* Sr6Mg3Zn2Cu [Cmmm]: PBEsol heat of formation -0.05 eV atom⁻¹
* K4H4TeS3 [P1]: HSE06 theoretical band gap 2.09 eV
* silver(I) iodide (AgI) [Cmme]: r2SCAN+D3(BJ) volume per atom 34.9 Å³ per atom; vs measured: AgI (P6mm): volume = 34.45 Å³/atom (diffraction)
* La2InAl [Fm-3m]: HSE06 DOS within ~0.2 eV of E_F 0.286 states/eV per atom, ⟨v_F⟩ 5.810 10⁵ m/s
* Na2AlInH8 [Amm2]: PBEsol+SOC average electron effective mass 0.67 m_e
* ScAl3N4 [R3m], +1.5% biaxial strain in the (0001) plane, other dimensions held: PBEsol static relative permittivity 10.4; vs measured: Sc0.25Al0.75N (alloy, wurtzite, P63mc): static permittivity = 22 (film, along c, 300 K, capacitance-voltage)
* MgCd2S3 [I-4m2], +1.5% uniaxial strain along [001], other dimensions held: DD-r2SCANH theoretical minimum direct band gap 3.237 eV
* Y3PdZn2 [P-3m1]: r²SCAN a-axis lattice constant 4.994 Å, c-axis lattice parameter 6.152 Å, theoretical density 6.296 g/cc, average nearest-neighbor distance ⟨d_NN⟩ 3.031 Å
* SrCu2Ga [R-3m]: PBEsol volume per atom 20.3 Å³ per atom; vs measured: volume = 20.96 Å³/atom (diffraction)
* methane (CH4) [I-43m], at 0.5 GPa: SCC-DFTB+LJ (tight binding) theoretical minimum direct band gap 17.80 eV
* CuMnAs [P4/nmm], -2% biaxial strain in the (001) plane: PBEsol (remark: not the ground state) a-axis lattice constant 3.468 Å, c-axis lattice parameter 6.479 Å, theoretical density 8.241 g/cc, average nearest-neighbor distance ⟨d_NN⟩ 2.394 Å, minimum first-shell distance around Cu 2.453 Å, maximum first-shell Cu–neighbour separation r_max 2.504 Å; vs measured: CuMnAs (P4/nmm): a = 3.82, c = 6.318 Å (film, X-ray diffraction)
* FrNa2AsS4 [I-42m]: PBEsol (remark: without LO-TO splitting) ω_max(Γ) 397 cm⁻¹
* Rb2NaIrO6 [Fm-3m]: PBEsol (remark: doubtful) harmonic average of the effective mass of holes over crystal directions 2.929 m_e
* Mg2Nb2IBr7 [Cm]: LDA theoretical band gap 0.00 eV
* Al3BP4 [R3m]: PBEsol theoretical band gap 1.01 eV
* InGa3Al2N6 [C222]: PET-OMAD-S+D3(BJ) (machine-learned potential) lowest optical phonon frequency at Γ (imaginary shown as negative) 137.3 cm⁻¹, average lattice thermal conductivity at 300 K 58.42 W m-1 K-1, average lattice thermal conductivity of the isotopically pure crystal at 300 K 60.49 W m-1 K-1